Computed values

Task: estimate the PET-OMat-S (machine-learned potential) result for Ru2PtNi (space group P3m1).
Answer: bulk modulus B0 249 GPa

Q: What does DFT (PBEsol) give for InSc2BN4 (space group Cm) (+1.5% biaxial (010) strain at constant perpendicular cell length) (remark: doubtful)?
A: The hole effective mass (harmonic mean over directions) is 0.298 mₑ.

In experiments on Mg2GeO4 (spinel, Fd-3m), the optical gap is 5.1 eV (film, spectroscopic ellipsometry).
Task: estimate the WC result for magnesium orthogermanate (space group Fd-3m).
Answer: theoretical smallest valence-to-conduction band gap at the same k-point 3.206 eV

When Er (P63/mmc) is measured, the ordered moment is 9 μB (hcp, for Er, neutron diffraction).
Q: What does DFT (PBEsol) give for elemental erbium (space group P6_3/mmc) (remark: not the ground state)?
A: The density of states N(E) averaged over approximately EF ± 0.2 eV is 8.190 states/eV per atom, the avg. Fermi velocity vF is 0.510 10⁵ m/s, the DOS spin polarization near EF is -87.55 % and the highest spin moment of any atom is 2.332 μB.

Task: estimate the EAM (force field) result for CoNiAl2 (space group P4/mmm) (+2% isotropic strain within the (001) plane).
Answer: strain energy 6.708 meV/atom and average in-plane normal stress (+ tensile, − compressive) 4.673 GPa

Task: estimate the r2SCANh result for Zn3SSeTe (space group P3m1).
Answer: theoretical bandgap 1.49 eV

Task: estimate the GFN1-xTB (tight binding) result for NbWSe4 (space group P-6m2).
Answer: volume per atom 18.3 Å³ per atom

Q: What does DFT (r2SCAN) give for NaBiSe2 (space group Imma) (remark: doubtful: it includes the strain energy of another functional's geometry)?
A: The ΔEf is -0.80 eV atom⁻¹.

When unstrained BaAlBO3F2 (P-62c) is measured, a = 4.888, c = 9.403 Å (single crystal, 296 K, single-crystal X-ray diffraction).
Task: estimate the DFT (PBEsol) result for BaAlBO3F2 (space group P-62c) (-1.5% isotropic strain within the (0001) plane).
Answer: cell parameter a 4.805 Å, c 9.464 Å, theoretical density 4.582 g cm⁻³, average nearest-neighbor distance 1.727 Å, d_min(O–first shell) 1.373 Å and maximum first-shell O–neighbour separation r_max 1.373 Å

Q: What does DFT (LDA) give for TiGa (space group P4/nmm)?
A: The density of states N(E) averaged over approximately EF ± 0.2 eV is 0.953 states/eV per atom and the avg. Fermi velocity vF is 2.612 10⁵ m/s.

Task: estimate the DFT (PBEsol) result for Pd7Ga3 (space group C2/m).
Answer: density of states N(E) averaged over approximately EF ± 0.2 eV 0.298 states/eV per atom

Q: What does GFN1-xTB (tight binding) give for a two-dimensional structure of ZrPtS4 (uniaxial ΔL/L0 = -2% along the in-plane direction orthogonal to a shortest lattice vector)?
A: The strain energy is 1.683 meV/atom and the 2D uniaxial stress σ (positive in tension) is -0.694 N/m.